Calculated properties

| compound | symmetry | system | theory | remark | result | expt. |
|---|---|---|---|---|---|---|
| marcasite FeS2 | Pnnm | neutral V_S, 24-atom supercell | DFT (PBEsol) | - | calculated HOMO-LUMO gap 0.000 eV | - |
| cubic SnAgLi2 | F-43m | (110) surface plane, slab thickness = 9.3 Å | DFT (PBE) | - | vacuum work function 4.13 eV | - |
| Hf3SnSi2Ge2O16 | Pmm2 | - | DFT (PBE) | - | ρ_calc 7.085 g/cm3; mean nearest-neighbour distance 1.891 angstrom; unit-cell parameter a 6.496 angstrom; b lattice parameter 6.619 angstrom; cell length c 6.059 angstrom; average distance from Sn to its 6 nearest neighbors 2.077 angstrom | - |
| rhombohedral HfZn2GeO6 | R3 | - | WC | - | atomic volume 10.5 Å^3/atom | - |
| orthorhombic SnTi3 | - | (001) surface plane, slab thickness = 7.0 Å | DFT (PBEsol) | - | E_surf 1.84 J m-2 | - |
| trigonal ordered Sc0.5In0.25Al0.25N | P3m1 | - | DFT (PBE) | - | formation energy per atom -1.09 eV per atom | - |
| high tridymite (SiO2) | - | - | DFT (PBEsol) | doubtful: it includes the strain energy of another functional's geometry | formation energy per atom -2.87 eV per atom | SiO2 (phase not stated): formation enthalpy -910.9 kJ/mol (298 K) |
| monoclinic Ni3Pt | C2/c | (001) surface plane, slab thickness = 7.3 Å | RPBE | - | net magnetization 0.63 μ_B/atom | - |
| PtPdSi2 | P21/m | neutral Pd vacancy, 32-atom cell, from the pure elements | DFT (PBE) | - | ΔEf 1.69 eV | - |
| tetragonal ZnNaAs | P4/nmm | Te_As, doped with 12.5% tellurium and biaxially strained by +2.25% in the (001) plane | DFT (PBEsol) | - | calculated largest energy gap near the Fermi level 0.439 eV; calculated HOMO-LUMO gap 0.000 eV | - |
| tetragonal Ga3NAs2 | I-4m2 | (100) surface plane, slab thickness = 3.8 Å | DFT (PBE) | - | calculated E_gap 0.24 eV | - |
| monoclinic TaLaO4 | P2/c | - | vdW-DF-cx | - | calculated lowest direct bandgap 4.229 eV | - |
| tetragonal CuZrSi2 | P4/nmm | (100) surface plane, slab thickness = 3.7 Å | DFT (PBEsol) | - | DOS within ~0.2 eV of EF 0.658 states/eV per atom | - |
| ilmenite-type BiNaO3 | - | Li_Na, substituted fraction x = 1/6 | HSE06@PBE | - | calculated largest energy gap near the Fermi level 2.283 eV; calculated HOMO-LUMO gap 2.283 eV | undoped BiNaO3 (R-3): band gap 2.62 eV |
| OsO2 | P42/mnm | (100) surface, 11.2 Å film | r2SCAN+rVV10 | doubtful: it includes the strain energy of another functional's geometry | E_surf 2.38 J m-2 | - |
| C15 ZrV2 | Fd-3m | - | DFT (r2SCAN) | - | unit-cell parameter a 7.338 angstrom | a = 7.44 Å (hydrogen-free compound) |
| monoclinic MoW2S3Se3 | Cm | 2D form, layer count 1 | DFT (PBE) | doubtful | conduction band minimum below the vacuum level 3.59 eV | - |
| monoclinic AgLiF4 | P21/c | (001) surface plane, slab thickness = 12.1 Å | DFT (r2SCAN) | - | E_surf 0.23 J m-2 | - |
| MgCdPI | P3m1 | neutral P-on-I antisite, under -1% of biaxial strain in the (0001) plane (on the ordered crystal's own axes), 36-atom cell | AM05 | - | calculated HOMO-LUMO gap 0.000 eV | - |
| PtGa | P213 | (110) surface, 3.5 Å film | DFT (PBEsol) | - | vacuum work function 4.71 eV | - |
| hexagonal WNbS4 | P-6m2 | neutral V_S (next to 3 Nb), 24-atom supercell | PBE+D3(BJ) | - | DOS within ~0.4 eV of EF 0.281 states/eV per atom | - |
| B11 AgZr | P4/nmm | - | DFT (PBEsol) | - | atomic volume 19.4 Å^3/atom | volume 19.85 Å³/atom (diffraction) |
| bcc Cr | - | (110) surface plane, slab thickness = 16.1 Å | DFT (PBE) | doubtful | mean nearest-neighbour distance 2.430 angstrom; separation of the film's two opposite outermost atomic planes 13.95 angstrom; shortest interatomic distance 2.394 angstrom | - |
| monoclinic ordered Hf0.25Zr0.25Ti0.5Si2 | Cm | Ta_Ti, substituted fraction x = 1/4 | DFT (PBEsol) | - | substitution energy 0.85 eV | - |